Calculations on MgZnO₂ (magnesium zinc oxide) in No. 166 (+2.4% biaxial strain in the (0001) plane, other dimensions held) with CHGNet 0.3.0 (machine-learned potential) yield a strain energy of 12.50 meV atom⁻¹ and an average in-plane stress (σxx + σyy)/2 (tensile > 0) of 8.074 GPa. Calculations on the Ba-Al compound BaAl₄ in No. 139 (+1.5% biaxial strain in the (001) plane) with PET-MAD-S 1.6 (machine-learned potential) (remark: without LO-TO splitting) yield a highest Γ-point phonon frequency of 313 cm-1. Experiment gives LiI (rock salt, Fm-3m) at ambient pressure a band gap of 6.1 eV (mostly low-temperature values). Calculations on LiI (lithium iodide) in No. 225 (at 1 GPa) with r²SCAN+D3(BJ) yield a computed min. direct gap of 5.462 eV. Calculations on Zr₃GeO₈ in No. 65 with LDA (VWN) yield a CBM effective mass of 0.67 m0. When unstrained HfO2 (phase not stated) is measured, the density is 10.108 g/cm³ (X-ray diffraction). Calculations on HfO2 in P42/nmc (+3% uniaxial strain along [100]) with GGA-PBE yield a c-axis lattice parameter of 5.259 Å, a ρ of 10.12 g/cc, a mean nearest-neighbor separation of 2.068 Å, a distance from hafnium to the closest atom in its first coordination shell of 2.053 Å, a longest Hf–X distance (X = first-shell neighbor) of 2.098 Å and an avg. transverse strain εT of -0.948 %. With r²SCAN, we obtain for Cu4In3Sn in Pmm2 (-1.2% uniaxial strain along [001]) a lattice parameter a of 3.518 Å, a lattice parameter b of 4.129 Å, a c-axis lattice parameter of 9.691 Å, a ρ of 8.461 g/cc, a mean nearest-neighbor separation of 2.608 Å and a distance from tin to the closest atom in its first coordination shell of 2.693 Å. With Stillinger-Weber (force field), we obtain for a nanosheet of WSSe (-1.5% biaxial strain in its plane) a lowest optical phonon frequency at Γ (imaginary shown as negative) of 201.9 cm-1. With GGA-PBEsol, we obtain for YSc2In2N5 in Cmcm (remark: doubtful: it includes the strain energy of another functional's geometry) a ΔEf of -1.07 eV/atom. Calculations on Sr₂InNbO₆ (strontium indium niobium oxide) in No. 123 with TPSS yield a computed band gap Eg of 0.18 eV. Calculations on a nanosheet of LaZrBr₂ (lanthanum zirconium bromide) (+3.6% biaxial strain in its plane) with GGA-PBE yield a mean nearest-neighbor separation of 2.950 Å, a geometric thickness (center to center of the outermost atoms) of 6.515 Å, a distance from bromine to the closest atom in its first coordination shell of 2.844 Å and a longest Br–X distance (X = first-shell neighbor) of 3.057 Å. With GGA-PBEsol, we obtain for GaAlSb₂ (gallium aluminum antimonide) in No. 8 a distance from gallium to the closest atom in its first coordination shell of 2.647 Å and a longest Ga–X distance (X = first-shell neighbor) of 2.653 Å. Calculations on Ti₅SiN₈ in No. 216 (+2% biaxial strain in the (001) plane) with PET-MAD-S 1.6 (machine-learned potential) yield an atomic volume of 10.6 Å3/atom. With PW91, we obtain for cubic TiPbO₃ in No. 221 a computed band gap Eg of 1.62 eV. Calculations on the Ti-Ni-Cu compound TiNi₂Cu in No. 225 with r²SCAN yield a density of states N(E) averaged over approximately EF ± 0.2 eV of 0.869 states/eV per atom and an average Fermi velocity of 3.519 10⁵ m/s. With PBE+D3(BJ), we obtain for VAsBr in P3m1 (-1% uniaxial strain along [1-100]) an avg. transverse strain εT of 0.237 %. With r²SCAN, we obtain for Sn₃GeSi₂N₈ in No. 6 (at 4 GPa) a computed min. direct gap of 1.811 eV. Calculations on Co3NiGeSi3 in Pm with optB88-vdW yield an atomic volume of 12.5 Å3/atom. As measured, Mg (P63/mmc) has a volume of 23.24 Å³/atom (diffraction). With EAM (force field), we obtain for hcp Mg in P63/mmc an atomic volume of 22.8 Å3/atom. Calculations on NbNF in No. 31 with SevenNet-0 (machine-learned potential) yield a lowest optical phonon frequency at Γ (imaginary shown as negative) of 96.46 cm-1. Calculations on beta-GeBr₄ (at 3 GPa) with HSE06@PBE yield a computed min. direct gap of 3.993 eV. In experiments on AlSb (F-43m), the smallest direct gap is 2.3 eV. Calculations on AlSb (aluminum antimonide) with PW91 yield a computed min. direct gap of 1.285 eV. With PET-OMat-S (machine-learned potential), we obtain for InAl4 in R-3m an atomic volume of 18.9 Å3/atom. Calculations on a nanosheet of GeSb₂Se₂Te₂ with r²SCAN (remark: doubtful) yield an ionization energy of 5.24 eV. Measurements on PbSnO3 (Fd-3m) find a band gap of 2.8 eV (powder, UV-vis diffuse reflectance). With RPBE+U, we obtain for PbSnO3 in R3c a computed band gap Eg of 1.70 eV. With GGA-PBE, we obtain for TaNbO₅ (tantalum niobium oxide) in No. 25 a computed band gap Eg of 1.51 eV. With GGA-PBE, we obtain for TaNbN2 in C2/m (+3% shear strain between [001] and [010]) a computed band gap Eg of 0.00 eV. With GGA-PBEsol, we obtain for TiSiO₄ in No. 164 (remark: without LO-TO splitting) a highest Γ-point phonon frequency of 1120 cm-1. With r²SCAN+D4, we obtain for Mg₂ZnO₃ (magnesium zinc oxide) in No. 164 a total (electronic + ionic) dielectric constant of 13.2. Calculations on GeSnO3 in Amm2 (at 7.5 GPa) with GGA-PBE yield a lowest optical phonon frequency at Γ (imaginary shown as negative) of -217.2 cm-1. With r²SCAN+rVV10, we obtain for a nanosheet of CrPS₄ a maximum local spin moment of 2.946 μ_B. Experimentally, ZrTiSe4 (P2/m) has a volume of 23.13 Å³/atom (diffraction). Calculations on ZrTiSe4 in I-4m2 with GGA-PBEsol yield an atomic volume of 23.5 Å3/atom. Calculations on PdSi (palladium silicide) in No. 62 (on the lattice of NiSi) with r²SCAN+rVV10 yield a density of states N(E) averaged over approximately EF ± 0.4 eV of 0.201 states/eV per atom.